DFT results

Calculations on Ta3VSe10 in Cm (+2% biaxial strain in the (001) plane, other dimensions held) with PBEsol yield a density of states N(E) averaged over approximately E_F ± 0.4 eV of 0.511 states/eV per atom, an elastic strain energy of 5.653 meV atom⁻¹ and a ⟨σ_∥⟩ (tension positive) of 1.611 GPa.

Calculations on B2 NiMn in Pm-3m ((110) biaxial strain, ε_∥ = +2.4%, ε_⊥ = 0) with PBE (remark: not the ground state) yield a density of states N(E) averaged over approximately E_F ± 0.4 eV of 0.851 states/eV per atom, a maximum spin magnetic moment on a single atom of 3.425 μB, an elastic strain energy of 13.18 meV atom⁻¹ and a ⟨σ_∥⟩ (tension positive) of 7.151 GPa.

With PBEsol, we obtain for monoclinic Ti2NbTa3C6 in C2 (at a pressure of 20 GPa) a density of states N(E) averaged over approximately E_F ± 0.4 eV of 0.295 states/eV per atom.

Calculations on trigonal GaInSe2Te in P3m1 with LDA yield a density of states N(E) averaged over approximately E_F ± 0.4 eV of 0.341 states/eV per atom.

Calculations on monoclinic AlIn5N3As3 in Cm with PBE yield a density of states N(E) averaged over approximately E_F ± 0.4 eV of 0.068 states/eV per atom.

Calculations on rhombohedral Pb4CuSe4S4 in R3m (ε_biax = +1.2% in the (0001) plane) with PBE yield a density of states N(E) averaged over approximately E_F ± 0.4 eV of 0.557 states/eV per atom, an elastic strain energy of 1.319 meV atom⁻¹ and a ⟨σ_∥⟩ (tension positive) of 0.689 GPa.

With RPBE, we obtain for tetragonal NbVO4 in I41md (ferromagnetic (001) planes stacked antiferromagnetically) (remark: doubtful) a density of states N(E) averaged over approximately E_F ± 0.4 eV of 0.507 states/eV per atom.

Calculations on CoNiSi4 in C2/m (-3.6% uniaxial strain along [100]) with PBE yield a density of states N(E) averaged over approximately E_F ± 0.4 eV of 0.179 states/eV per atom.

Calculations on CrO2 in Pnma (spins ferromagnetic) with PBE yield a density of states N(E) averaged over approximately E_F ± 0.4 eV of 0.367 states/eV per atom, an electron spin polarization in an energy window around E_F of 99.90 % and a maximum spin magnetic moment on a single atom of 2.068 μB.

Calculations on trigonal MoVSSeTe2 in P3m1 (at a pressure of 0.5 GPa) with SCAN yield a density of states N(E) averaged over approximately E_F ± 0.4 eV of 0.201 states/eV per atom, an electron spin polarization in an energy window around E_F of -22.98 % and a maximum spin magnetic moment on a single atom of 1.006 μB.

Calculations on orthorhombic Ni2IrGeSi2 in Pmm2 (at a pressure of 4 GPa) with PBE yield a density of states N(E) averaged over approximately E_F ± 0.4 eV of 0.268 states/eV per atom.

Calculations on NbMo3S3Se2Te3 in Pm (+2.25% uniaxial strain along [100]) with LDA (remark: doubtful) yield a density of states N(E) averaged over approximately E_F ± 0.4 eV of 0.279 states/eV per atom.

With vdW-DF, we obtain for monoclinic TaHfC2 in P2/m (ε = +3.6% along [100], all other strain components zero) a density of states N(E) averaged over approximately E_F ± 0.4 eV of 0.277 states/eV per atom, an elastic strain energy of 24.31 meV atom⁻¹ and a uniaxial stress (tension positive) of 16.88 GPa.

Calculations on monoclinic MoWTe4 in P21/m (ε_biax = +1.2% in the (001) plane) with rVV10 yield a density of states N(E) averaged over approximately E_F ± 0.4 eV of 0.351 states/eV per atom and a ⟨σ_∥⟩ (tension positive) of 1.431 GPa.

With WC, we obtain for Bi in C2/m a density of states N(E) averaged over approximately E_F ± 0.4 eV of 0.573 states/eV per atom.

With r²SCAN+rVV10, we obtain for monoclinic NiCo2RuSi8 in Cm (under +2.25% shear between [010] and [001]) a density of states N(E) averaged over approximately E_F ± 0.4 eV of 0.329 states/eV per atom.

Calculations on orthorhombic NbTi2N3 in Cmmm with PBEsol yield a density of states N(E) averaged over approximately E_F ± 0.4 eV of 0.410 states/eV per atom and an energy relative to the I4/mmm ordering of -4.369 meV atom⁻¹.

Calculations on Ir2WTiO8 in Pm with revTPSS yield a density of states N(E) averaged over approximately E_F ± 0.4 eV of 0.366 states/eV per atom.

With LDA, we obtain for Ti3TaO8 in P2/m (on the lattice of Ti3VO8) (remark: doubtful) a density of states N(E) averaged over approximately E_F ± 0.4 eV of 0.346 states/eV per atom.

With vdW-DF-cx, we obtain for TiPd4Te6Se4 in P3m1 a density of states N(E) averaged over approximately E_F ± 0.4 eV of 0.509 states/eV per atom.

With SCAN, we obtain for L12 Pt3Ni (ε_biax = -3.6% in the (110) plane) a density of states N(E) averaged over approximately E_F ± 0.4 eV of 0.791 states/eV per atom, a maximum spin magnetic moment on a single atom of 1.189 μB and a ⟨σ_∥⟩ (tension positive) of -11.34 GPa.

Calculations on lacunar spinel AlMo4S8 in F-43m with rSCAN yield a density of states N(E) averaged over approximately E_F ± 0.4 eV of 0.453 states/eV per atom, an electron spin polarization in an energy window around E_F of -25.83 % and a maximum spin magnetic moment on a single atom of 0.205 μB.

With WC, we obtain for tetragonal Zr2CN in P4/mmm (under +3.6% shear between [110] and [001]) a density of states N(E) averaged over approximately E_F ± 0.4 eV of 0.268 states/eV per atom.

With revPBE, we obtain for orthorhombic VTi2MoO8 in Cmm2 a density of states N(E) averaged over approximately E_F ± 0.4 eV of 0.362 states/eV per atom, an electron spin polarization in an energy window around E_F of 75.37 % and a maximum spin magnetic moment on a single atom of 1.393 μB.

With optB86b-vdW, we obtain for trigonal NbHf5CN5 in P3m1 (at a pressure of 8 GPa) a density of states N(E) averaged over approximately E_F ± 0.4 eV of 0.294 states/eV per atom.

With LDA, we obtain for tetragonal MnLiAs in P4/nmm (ε_biax = +1% in the (001) plane) a density of states N(E) averaged over approximately E_F ± 0.4 eV of 0.327 states/eV per atom and a maximum spin magnetic moment on a single atom of 3.251 μB. Experiment gives unstrained MnLiAs (tetragonal, antiferromagnetic, P4/nmm) an ordered moment of 3.72 μB (for Mn, 1.6 K, neutron powder diffraction).

With PBE, we obtain for CuAl2-type CrSb2 (NSP calculation) a density of states N(E) averaged over approximately E_F ± 0.4 eV of 1.156 states/eV per atom and a total energy with respect to the ferromagnetically initialized calculation of 238.7 meV per Cr atom.

With PBE, we obtain for orthorhombic MoTi3N2 in C2221 a density of states N(E) averaged over approximately E_F ± 0.4 eV of 0.672 states/eV per atom and an energy relative to the Imm2 ordering of -2.776 meV atom⁻¹.

With PBE, we obtain for Ti2CN in P3m1 (-2.4% uniaxial strain along [0001]) a density of states N(E) averaged over approximately E_F ± 0.4 eV of 0.301 states/eV per atom, an elastic strain energy of 8.555 meV atom⁻¹ and a uniaxial stress (tension positive) of -11.03 GPa.

With PBEsol, we obtain for monoclinic Au4Ni3 in Cm (ferromagnetic) a density of states N(E) averaged over approximately E_F ± 0.4 eV of 1.155 states/eV per atom, an electron spin polarization in an energy window around E_F of -36.35 % and a maximum spin magnetic moment on a single atom of 0.468 μB.

With LAK, we obtain for monoclinic Pt2GeSi in Pm a density of states N(E) averaged over approximately E_F ± 0.4 eV of 0.231 states/eV per atom.

Calculations on Sb4Al2N3As3 in P3m1 (on the lattice of In4Al2N3As3) with LAK yield a density of states N(E) averaged over approximately E_F ± 0.4 eV of 0.333 states/eV per atom.